Simulation summary

Task: estimate the revPBE+D3 result for barium ferrite (P63/mmc) (remark: D3 may have made this false; without LO-TO splitting).
Answer: highest zone-center phonon 610 cm⁻¹
Experimentally, BaFe12O19 (M-type hexaferrite (magnetoplumbite), P63/mmc) has a highest zone-centre phonon of 720 cm⁻¹ (film, Raman scattering).

Q: What does r²SCANh give for cubic rubidium sulphide?
A: The volume is 39.0 Å³ per atom.
In experiments on Rb2S (Fm-3m), the volume is 37.31 Å³/atom (diffraction).

Task: estimate the PET-OMATPES (a learned potential that was trained on r²SCAN), at its own relaxed structure and not DFT's result for B2 NiGa (Pm-3m).
Answer: volume 11.9 Å³ per atom
In the lab, NiGa (Pm-3m) shows a volume of 12.02 Å³/atom (diffraction).

Task: estimate the GGA-PBEsol result for red bronze KMo3O9 (C2/m).
Answer: lattice constant a 14.827 Å, lattice constant b 7.659 Å, lattice constant c 6.369 Å and cell angle β 92.47 degrees